With r²SCAN, we obtain for Zr4AlN2 (space group Cmcm) a lattice constant a of 3.368 Å, a unit-cell parameter b of 11.26 Å and a c of 11.70 Å.
Calculations on La2Rh3Ge(10-10) (space group P63/mmc, #194) (4.9 Å thick film) with GGA-PBEsol yield a work function φ of 2.94 eV.
With PET-OMat-S (machine-learned potential), we obtain for Pb3S2I2 (space group C2/m, #12) a bulk modulus B of 15 GPa.
With SevenNet-l3i5 (machine-learned potential), we obtain for Mn3CuO4 (space group Fmmm, #69) a volume of 12.6 Å^3/atom.
With TASK, we obtain for P substituting for Si (next to 4 Si) in GeSi2 (space group P63/mmc) (1 in 24) (remark: doubtful) a net spin magnetisation per cell of 0.125 Bohr magnetons and a maximum local spin moment of 0.009 Bohr magnetons.
Calculations on a Cl(O) center in Ba2FeNbO6 (space group Fm-3m, #225) (1 out of 24) with vdW-DF2 (remark: not the ground state) yield a net spin magnetisation per cell of 19 Bohr magnetons and a maximum local spin moment of 3.855 Bohr magnetons.
With r²SCAN, we obtain for ZnPbF6(10-10) (space group R-3, #148) (7.6 Å thick film) a calculated E_gap of 0.98 eV.
With PBE0, we obtain for a Vac(O)⁰ center in MnO (space group R-3m, #166) (biaxially strained by -3.6% in the (0001) plane, cell of 28 atoms) a calculated maximum gap around the Fermi energy of 3.188 eV, a calculated occupied-unoccupied gap of 3.188 eV, a net spin magnetisation per cell of 0.000 Bohr magnetons and a maximum local spin moment of 4.499 Bohr magnetons. In experiments on undoped MnO (Fm-3m), the band gap is 4.13 eV (powder, UV-vis spectroscopy).
Calculations on a Vac(Zr)⁰ center (site 2 of 2) in Zr3WN6 (space group Cmc21, #36) (40-atom simulation cell) with HSE yield a calculated maximum gap around the Fermi energy of 1.639 eV and a calculated occupied-unoccupied gap of 1.639 eV.
Calculations on Zn8CdSe9 (space group Cm, #8) (middle dopant–dopant configuration) with SCAN+rVV10 (remark: doubtful: it includes the strain energy of another functional's geometry) yield a pair binding energy (negative = bound) of -0.053 eV.
With GGA-PBEsol, we obtain for Cd8S4SeTe3 (space group Cm) a formation energy from the elements of -0.49 eV per atom.
With PET-OMat-S+D3(BJ) (machine-learned potential), we obtain for Sb substituting for Te (site 4 of 6) in Cd6HgSeTe6 (space group R3m) (1 in 18) a ΔE_sub of 0.98 eV.
Calculations on Mg2LaZn2(100) (space group I4/mmm, #139) (8.6 Å thick film) with GGA-PBEsol yield a work function φ of 3.38 eV.
Calculations on an In(Zn) center in FeZnO3 (space group R-3, #148) (1 out of 8) with r²SCAN+rVV10 (remark: doubtful: the cells may differ in a second way, such as a distortion that only some of them made, so their differences needn't come from the stated change) yield a near-Fermi-level density of states (DOS, window half-width ≈ 0.4 eV) of 0.210 states/eV per atom, a spin polarisation near the Fermi level of 42.81 % and a maximum local spin moment of 3.938 Bohr magnetons.
With r²SCAN, we obtain for YbFe4Ge2(100) (space group P42/mnm, #136) (7.1 Å thick film) (remark: doubtful: it includes the strain energy of another functional's geometry) a surface energy of 1.62 J m-2.
With HSE, we obtain for a P(O) center (4-fold site) in ZnVO3 (space group Cmcm, #63) (1 out of 18) a calculated occupied-unoccupied gap of 1.775 eV, a net spin magnetisation per cell of 5 Bohr magnetons and a maximum local spin moment of 0.792 Bohr magnetons.
Calculations on the (100) surface of HgS (space group Pmn21) (15.3 Å film) with LAK (remark: doubtful: it includes the strain energy of another functional's geometry) yield a surface energy of -0.10 J m-2.
With r²SCAN, we obtain for an In(Mg) center in Mg2YPt9 (space group P4/mmm, #123) (1 out of 4) a ΔE_sub of 0.71 eV.
With DFT-LDA, we obtain for arsenopyrite-type RhP2 (space group P21/c) a volume of 14.6 Å^3/atom.
Calculations on the (11-20) surface of AuAgCuIn (space group P3m1) (4.5 Å film) with r²SCAN+SOC yield a calculated E_gap of 0.00 eV.
Calculations on Fe2NiGa (space group P4/mmm, #123) with optB88-vdW yield a near-Fermi-level density of states (DOS, window half-width ≈ 0.4 eV) of 0.773 states/eV per atom, a spin polarisation near the Fermi level of -43.86 % and a maximum local spin moment of 2.297 Bohr magnetons.
With GGA-PBEsol, we obtain for a neutral Br vacancy (site 1 of 2) in K2SrSnBr6 (space group R3) (30-atom cell) a net spin magnetisation per cell of 1 Bohr magnetons and a maximum local spin moment of 0.326 Bohr magnetons.
Calculations on the (110) surface of Zr2TiNb2N5 (space group I4mm) (6.6 Å film) with r²SCAN (remark: doubtful: the cell's symmetry or starting geometry may have kept it from a lower structure) yield a surface energy of 1.45 J m-2.
With GGA-PBEsol, we obtain for a Vac(Sn)⁰ center (site 1 of 5) in ordered Sn0.3125Ge0.6875 (space group P1, #1) (48-atom simulation cell) a mean radial shift ⟨Δr⟩ of the defect's first neighbours (negative if inward) of -0.603 Å and a maximum host-atom displacement of 0.625 Å.
With HSE, we obtain for KIBr2 (space group R-3m, #166) a volume of 50.1 Å^3/atom.
Calculations on a Ga(In) center in chalcopyrite CuInS2 (space group I-42d, #122) (Ga doping level: 25%) with HISS yield a calculated maximum gap around the Fermi energy of 2.134 eV and a calculated occupied-unoccupied gap of 2.134 eV. In the lab, undoped CuInS2 (chalcopyrite, I-42d) shows a band gap of 1.53 eV (300 K).
Calculations on a 2D form of HfSSe (space group Cm, #8) (1 monolayer) with HISS+SOC yield a calculated smallest valence-to-conduction band gap at the same k-point of 1.861 eV.
With HSE, we obtain for ordered Mg0.2Zn0.8Se0.8Te0.2(010) (space group Imm2, #44) (8.2 Å thick film) an average nearest-neighbor distance of 2.455 Å, a height difference between the highest and lowest nuclei in the film of 6.767 Å and a shortest nearest-neighbor distance of 2.406 Å.
With GGA-PBEsol, we obtain for a (100) surface slab of Tl2HSBr (approximately 12 Å thick, indexed in the unit cell of the ordered structure) a lattice constant a of 4.528 Å, a unit-cell parameter b of 9.291 Å and a separation of the outermost nuclei along the surface normal of 10.66 Å.
Calculations on I substituting for S in V5S4 (space group I4/m) (1 in 12) with DFT-LDA yield a near-Fermi-level density of states (DOS, window half-width ≈ 0.4 eV) of 0.714 states/eV per atom.
With r²SCAN+rVV10, we obtain for a S(P)⁰ center in CoPS (space group Pmn21, #31) (24-atom simulation cell) a net spin magnetisation per cell of 0.953 Bohr magnetons and a maximum local spin moment of 0.426 Bohr magnetons.
Calculations on RhGaSe3 (space group P21/m, #11) with sX-LDA (remark: doubtful: differences from other cells or methods may come from unequal k-meshes, smearings or other settings) yield a calculated smallest valence-to-conduction band gap at the same k-point of 1.514 eV.